Calculated properties

rhombohedral barium hexafluorogermanate (BaGeF₆) [R-3m] / r2SCAN meta-GGA / average volume per atom: 13.8 Å³/atom [experimental value: volume = 13.63 Å³/atom (diffraction)]
TiCrBe4 [P-3m1] / r2SCAN meta-GGA / shear elastic modulus: 136 GPa / Young's modulus: 296 GPa
Gd2NiZn3 [Pmc21] / GGA-PBE / shear elastic modulus: 23.6 GPa / Young's modulus: 64 GPa
orthorhombic La₂TiSeS₄ [Pmc2₁] / r2SCAN+rVV10 / total magnetic moment per atom: 0.00 Bohr magnetons per atom
1T-titanium ditelluride / r2SCAN meta-GGA / total magnetic moment per atom: 0.00 Bohr magnetons per atom
rock-salt YN [Fm-3m] / HSE06 hybrid DFT / computed Eg (direct): 1.56 eV [experimental value: smallest direct gap = 1.45 eV (powder, optical absorption edge)]
tetragonal Cs₂RbAgI₄ [I-42m] / r2SCAN+rVV10 / density: 4.66 g cm⁻³ / E_compound − E_competing phases: 38 meV per atom / atomisation energy per atom: 2.79 eV atom⁻¹
LaPt3B [P4mm] / GGA-PBE / average volume per atom: 17.0 Å³/atom